DFT results

| Crystal | Symmetry | System | observed | Method | Remark | Computed bandgap energy [eV] |
|---|---|---|---|---|---|---|
| spinel CdGa2O4 | No. 227 | +2% uniaxial strain along [110] | unstrained CdGa2O4 (Fd-3m): band gap = 3.5 eV (powder, diffuse reflectance) | LDA | doubtful: the k-points may have missed a band edge, or a crossing of bands | 1.37 |